Q: What does r²SCAN give for trigonal In3GaN3As in #156 (remark: doubtful: the cell is unstable against strain in DFT)?
A: The bulk modulus B is 109 GPa.

Task: estimate the PET-MAD-S 1.6 (machine-learned potential) result for trigonal Ga3AlN3P in #156.
Answer: bulk modulus B 144 GPa

Task: estimate the PET-OMAD-S (machine-learned potential) result for monoclinic Y2ScInN4 in #8.
Answer: bulk modulus B 165 GPa

Q: What does PET-OMat-S (machine-learned potential) give for rhombohedral AlInN2 in #166?
A: The bulk modulus B is 189 GPa.

Task: estimate the MACE-MPA-0 (machine-learned potential) result for tetragonal Sr2SnNbO6 in #123.
Answer: bulk modulus B 132 GPa

Task: estimate the optB88-vdW result for cubic HfPtSi in #216.
Answer: bulk modulus B 162 GPa

Task: estimate the MACE-MPA-0 (machine-learned potential) result for Li2ScTaIr4 in R-3m.
Answer: bulk modulus B 179 GPa

Task: estimate the PBEsol result for cubic ScCo3C in #221.
Answer: bulk modulus B 235 GPa

Q: What does PET-MAD-S 1.6 (machine-learned potential) give for AlN (aluminium nitride)?
A: The bulk modulus B is 193 GPa.
As measured, it has a bulk modulus of 205 GPa.

Task: estimate the SevenNet-0 (machine-learned potential) result for trigonal BSbO4 in #152.
Answer: bulk modulus B 41 GPa

Q: What does r²SCAN give for tetragonal LiScO2 (lithium scandium oxide) in #92?
A: The bulk modulus B is 71 GPa.

Q: What does GFN1-xTB (tight binding) give for cubic Si7C in #215?
A: The bulk modulus B is 106 GPa.

Task: estimate the PBE result for half-Heusler TiCoAs in #216.
Answer: bulk modulus B 173 GPa

Q: What does SevenNet-l3i5 (machine-learned potential) give for monoclinic Sc2InAlN4 in #10?
A: The bulk modulus B is 185 GPa.

Q: What does MACE-MPA-0 (machine-learned potential) give for ZnCrTe2 in Pmmm (remark: not the ground state)?
A: The bulk modulus B is 56 GPa.

Q: What does PET-MAD-S 1.6 (machine-learned potential) give for Ge3Si3N8 in R3?
A: The bulk modulus B is 244 GPa.

Q: What does PET-OMAD-S (machine-learned potential) give for trigonal Al3P2As in #156?
A: The bulk modulus B is 78 GPa.

Q: What does r²SCAN give for KSnSb in P63mc?
A: The bulk modulus B is 24 GPa.

Q: What does SevenNet-0 (machine-learned potential) give for tetragonal Sr2ZrIrO6 in #123?
A: The bulk modulus B is 152 GPa.

Q: What does GFN1-xTB (tight binding) give for Ga3PAs2 in P3m1?
A: The bulk modulus B is 61 GPa.

Q: What does PET-MAD-S 1.6+D3(BJ) (machine-learned potential) give for orthorhombic Cd6SeSTe4 in #21?
A: The bulk modulus B is 44 GPa.

Q: What does SevenNet-0 (machine-learned potential) give for orthorhombic FeBiCl in #31 (remark: doubtful: it relaxed to a cell whose proportions differ from the given one's by over 8%)?
A: The bulk modulus B is 24 GPa.

Task: estimate the PBE result for trigonal Mg3S2Te in #156.
Answer: bulk modulus B 45 GPa

Q: What does LDA give for orthorhombic Ca2AlSb in #38?
A: The bulk modulus B is 45 GPa.

Q: What does EAM (force field) give for Ru (elemental ruthenium)?
A: The bulk modulus B is 458 GPa.
As measured, it has a bulk modulus of 320.8 GPa (hcp).

Q: What does PBE give for CdTe (cadmium(II) telluride)?
A: The bulk modulus B is 35 GPa.
Measurements on it find a bulk modulus of 42 GPa (zincblende, powder, high-pressure XRD).

Task: estimate the vdW-DF-C09 result for rhombohedral MgGeN2 (magnesium germanium nitride) in #166.
Answer: bulk modulus B 185 GPa

Task: estimate the PBEsol result for rocksalt lanthanum monophosphide.
Answer: bulk modulus B 78 GPa
As measured, it has a bulk modulus of 67 GPa.

Q: What does MACE-MPA-0 (machine-learned potential) give for orthorhombic Ni2CuSn in #25?
A: The bulk modulus B is 142 GPa.

Q: What does PBEsol give for tetragonal Zn5S2Se2Te in #119?
A: The bulk modulus B is 66 GPa.

Q: What does PBE give for Nb (columbium)?
A: The bulk modulus B is 173 GPa.
In experiments on it, the bulk modulus is 170.2 GPa (298 K, isothermal).

Task: estimate the PET-OMat-S (machine-learned potential) result for orthorhombic MgFeF4 in #65.
Answer: bulk modulus B 92 GPa